With revPBE+SOC, we obtain for alpha-CsPbBr3 (external pressure of 4.5 GPa) a volume per atom of 38 A^3/atom. In the lab, CsPbBr3 (Pm-3m) at ambient pressure shows a volume of 40.45 Å³/atom (diffraction).

With r2SCAN, we obtain for trigonal Ga5BAs6 [P3m1, trigonal] a volume per atom of 21 A^3/atom.